DFT results

When a 2D sheet of 1T-SSeTi (N = 4 layers) is calculated with rev-vdW-DF2, the DOS within ~0.2 eV of EF is 0.230 states/eV per atom.
We ran PBEsol on BrClTi (space group P4/nmm) (remark: doubtful) and found that its conduction-band effective mass is 1.06 m_e.
We ran MS2 on Al₂AsGa₂P₃ (space group Amm2) and found that its E_f is -0.56 eV/atom.
When a GeSb₂Te₄(101̄1) slab (space group R3̄m) (film thickness 7.3 Å) is calculated with PBEsol, the γ_surf is 0.34 J m⁻².
When MoSiC2 (space group P63mc) is calculated with PBEsol, the lattice parameter along the a axis is 3.092 Å and the c-axis length is 11.10 Å.
We ran PBEsol on Cd substituting for Li in antifluorite Li2S (space group Fm-3m) (1 in 32) (remark: doubtful: it includes the strain energy of another functional's geometry) and found that its ΔE_sub is 3.31 eV.
We ran PBEsol on an O₄TiW(100) slab (space group I4̄m2) (film thickness 7.9 Å) (remark: doubtful: it includes the strain energy of another functional's geometry) and found that its γ_surf is 1.05 J m⁻².
When a MoN₂W(112̄0) slab (space group P3m1) (film thickness 8.7 Å) is calculated with PBE, the theoretical electronic band gap is 0.00 eV.
When a CRe₂(101̄0) slab (space group P6₃/mmc) (film thickness 5.0 Å) is calculated with PBE, the vacuum work function is 4.74 eV.
We ran LDA on a 2D sheet of Br₆GeMg (space group R3) (1-layer slab) and found that its E_vac − E_VBM is 7.27 eV.
When Mg₃N₆Si₂Sn (space group P31m) is calculated with PBE, the polycrystalline transverse sound velocity is 4.451 km s⁻¹ and the elastic Debye temperature θD is 644.3 K.
When Ge₂NiPd (space group Pmc2₁) is calculated with LDA, the lattice parameter along the a axis is 3.465 Å, the cell length b is 5.947 Å, the c-axis length is 5.468 Å, the ρ is 9.150 g/cm³, the ⟨dNN⟩ is 2.368 Å and the smallest interatomic separation is 2.342 Å.
When Ni substituting for Pd in PdGa5 (space group I4/mcm) (1 in 4) is calculated with PBEsol (remark: doubtful), the ΔE_sub is 0.47 eV.
When a neutral N-site vacancy (V_N) in willemite-II N₄Si₃ (56-atom host supercell) is calculated with PBEsol, the total spin moment per cell is 1 μB and the largest local magnetic moment (spin contribution) is 0.045 μB.
When an AlAsCa(112̄0) slab (space group P3m1) (film thickness 5.9 Å) is calculated with r²SCAN, the CBM depth below vacuum is 3.57 eV.
When CuBS2 (space group I-42d) is calculated with PBE, the lattice parameter along the a axis is 5.032 Å and the c-axis length is 9.074 Å. In the lab, it shows a = 5.044, c = 8.947 Å (powder X-ray diffraction).
We ran PBEsol on a MnP-type CrP(100) slab (film thickness 5.3 Å) (remark: doubtful) and found that its γ_surf is 2.87 J m⁻².
When a 2D sheet of GaInSe₂ (space group P3m1) (1-layer slab) is calculated with LDA, the conduction-band effective mass is 0.15 m_e.
When a neutral F-site vacancy (V_F) (10-fold site) in Ca₂F₆Sr (space group I4/mmm) (36-atom host supercell) is calculated with r2SCAN+D3(BJ), the total spin moment per cell is 1 μB and the largest local magnetic moment (spin contribution) is 0.027 μB.
When a 2D sheet of SeTeW (space group P3̄m1) (N = 4 layers) is calculated with HSE06@PBE, the CBM depth below vacuum is 3.14 eV.
We ran r²SCAN on HfO₄Zr (space group P2₁/c) (remark: doubtful: it includes the strain energy of another functional's geometry) and found that its E_f is -3.81 eV/atom.
We ran r²SCAN on InGaAlSbAs2 (space group Pm) and found that its theoretical electronic band gap is 0.32 eV.
We ran r2SCAN+rVV10 on the (010) surface of NiSb2 (space group Pnnm) (12.5 Å film) and found that its γ_surf is 1.07 J m⁻².
We ran HSE03 on a 2D sheet of Br₃F₃V₂ and found that its largest local magnetic moment (spin contribution) is 1.590 μB.